- In2FeSe4 (space group I-42m): r²SCAN E_form -0.60 eV/atom
- RhWTi2 (space group P4/mmm), (110) face, 6.6 Å film: LDA electronic DOS in a window of about ±0.2 eV centered on the Fermi energy 1.255 states/eV per atom
- CrAs2 (space group C2/m), (100) face, 7.6 Å film: LDA electronic DOS in a window of about ±0.2 eV centered on the Fermi energy 0.710 states/eV per atom, spin polarisation of the electronic states near the Fermi level 1.11 %, maximum spin magnetic moment on a single atom 2.096 μB
- CuMgAg2Sc4 (space group Amm2): r²SCAN mean atomic volume 19.9 Å^3/atom
- ZnS2C2O6F6 (space group R-3): LDA effective mass of electrons 2.04 m_0
- EuRbS2 (space group R-3m): GGA-PBEsol cell length a 4.129 angstrom, c-axis length 22.55 angstrom, density ρ 4.512 g/cm^3, mean distance to the closest neighbouring atom 2.925 angstrom, closest atom–atom distance 2.797 angstrom [experimental value: a = 4.126, c = 22.89 Å]
- AuNb2C (space group R3m), (11-20) face, 6.2 Å film: HSE (remark: doubtful: it includes the strain energy of another functional's geometry) surface energy 2.27 J m-2
- wurtzite InSb: r2SCANh calculated largest Eg near the Fermi energy 0.457 eV, calculated energy gap between occupied and unoccupied states 0.457 eV [experimental value: InSb (cubic, F-43m): band gap = 0.18 eV (300 K)]